Calculated properties

At the r2SCAN level, tetragonal BaSr3Ag8As8 (I4/mmm, No. 139) (remark: doubtful: it includes the strain energy of another functional's geometry) shows a formation energy from the elements of -0.5 eV atom⁻¹. At the PET-OMAD-S (machine-learned potential) level, orthorhombic In3Ga2PAs4 (Imm2, No. 44) shows a formation energy from the elements of -0.2 eV atom⁻¹. According to PBE, rhombohedral NaAgClBr (R3m, No. 160) has a formation energy from the elements of -1.1 eV atom⁻¹. According to LDA, a 2D sheet of trigonal ZrSSe (P3m1, No. 156) (layer number N = 1) (remark: doubtful: it includes the strain energy of another functional's geometry) has a formation energy from the elements of -1.5 eV atom⁻¹. According to rVV10, a 2D sheet of rhombohedral MoSeTe (R3m, No. 160) (layer number N = 1) (remark: doubtful: it includes the strain energy of another functional's geometry) has a formation energy from the elements of -0.2 eV atom⁻¹. At the MACE-MPA-0 (machine-learned potential) level, monoclinic ZrHfTi2O8 (P2, No. 3) shows a formation energy from the elements of -3.4 eV atom⁻¹. According to PBEsol, TiWAsP (Imm2) has a formation energy from the elements of -0.7 eV atom⁻¹. According to rSCAN, orthorhombic BaSrTiNbO6 (Pmmm, No. 47) (remark: doubtful: it includes the strain energy of another functional's geometry) has a formation energy from the elements of -3.3 eV atom⁻¹. At the PBE level, monoclinic La4N3HF2 (Pm, No. 6) (remark: doubtful: it includes the strain energy of another functional's geometry) shows a formation energy from the elements of -2.2 eV atom⁻¹. At the optB86b-vdW level, C38-type manganese aluminum germanide (remark: doubtful: it includes the strain energy of another functional's geometry) shows a formation energy from the elements of -0.2 eV atom⁻¹. According to SevenNet-0 (machine-learned potential), tetragonal LaBi3Sc2Al2O12 (P-4, No. 81) has a formation energy from the elements of -2.5 eV atom⁻¹. According to r2SCAN, monoclinic MgZnSiO4 (C2/m, No. 12) has a formation energy from the elements of -2.6 eV atom⁻¹. At the LDA level, orthorhombic B5P3As2 (Imm2, No. 44) shows a formation energy from the elements of -0.3 eV atom⁻¹. At the revPBE+D3(BJ) level, monoclinic Tl3Ga3Se5Te (Cm, No. 8) (remark: doubtful: it includes the strain energy of another functional's geometry) shows a formation energy from the elements of -0.3 eV atom⁻¹. According to r2SCAN, cubic ZnPb (Pm-3m, No. 221) (remark: doubtful: it includes the strain energy of another functional's geometry) has a formation energy from the elements of 0.2 eV atom⁻¹. According to PBE+D3(BJ), trigonal In3AlGa2P3As3 (P31m, No. 157) has a formation energy from the elements of -0.2 eV atom⁻¹. According to PET-OMat-S (machine-learned potential), Na3LiCl4 (P-43m) has a formation energy from the elements of -1.9 eV atom⁻¹. At the PET-MAD-S 1.6 (machine-learned potential) level, orthorhombic WMo (Cmmm, No. 65) shows a formation energy from the elements of 0.0 eV atom⁻¹. As measured, K2SiF6 (Fm-3m) has a formation enthalpy of -2956 kJ/mol (298 K). According to r2SCAN, cubic potassium hexafluorosilicate (Fm-3m, No. 225) has a formation energy from the elements of -3.4 eV atom⁻¹. According to PBE, cubic BaSrHfTiO6 (F-43m, No. 216) has a formation energy from the elements of -3.3 eV atom⁻¹. According to MACE-MPA-0 (machine-learned potential), cubic Pt2CuZn (Fm-3m, No. 225) has a formation energy from the elements of -0.4 eV atom⁻¹. In the lab, GaN (P63mc) shows a formation enthalpy of -160 kJ/mol (298 K, thermochemical tables). At the PBEsol+D3(BJ) level, wurtzite gallium nitride (P6_3mc, No. 186) (remark: doubtful: it includes the strain energy of another functional's geometry) shows a formation energy from the elements of -0.6 eV atom⁻¹. According to PET-OMat-S (machine-learned potential), cubic NbW7C8 (Fm-3m, No. 225) has a formation energy from the elements of 0.2 eV atom⁻¹. At the PET-OMAD-S (machine-learned potential) level, monoclinic HfPt2SeS4Te (Cm, No. 8) (remark: doubtful: it includes the strain energy of another functional's geometry) shows a formation energy from the elements of -0.7 eV atom⁻¹. At the PET-OMat-S (machine-learned potential) level, tetragonal SrPdCdGa2 (P4/nmm, No. 129) shows a formation energy from the elements of -0.5 eV atom⁻¹. According to PBEsol, orthorhombic Cs2Pb2Cl3I3 (Pmmm, No. 47) has a formation energy from the elements of -1.3 eV atom⁻¹. According to LDA, monoclinic GaAlAs2 (Cm, No. 8) (remark: doubtful: it includes the strain energy of another functional's geometry) has a formation energy from the elements of -0.4 eV atom⁻¹. According to PBE+D4, trigonal CuZnS2 (P3m1, No. 156) (remark: doubtful: it includes the strain energy of another functional's geometry) has a formation energy from the elements of -0.5 eV atom⁻¹. According to PBE, tetragonal MnFe2Pt4Ni5 (P4mm, No. 99) (remark: doubtful: it includes the strain energy of another functional's geometry) has a formation energy from the elements of -0.2 eV atom⁻¹. At the MACE-MPA-0 (machine-learned potential) level, CaAg4Bi2 (R-3m) shows a formation energy from the elements of -0.2 eV atom⁻¹. At the MACE-MPA-0+D3(BJ) (machine-learned potential) level, monoclinic LaScY2O6 (Cm, No. 8) shows a formation energy from the elements of -3.7 eV atom⁻¹. At the PBEsol level, monoclinic MgZnGe2O4 (Pm, No. 6) shows a formation energy from the elements of -1.5 eV atom⁻¹.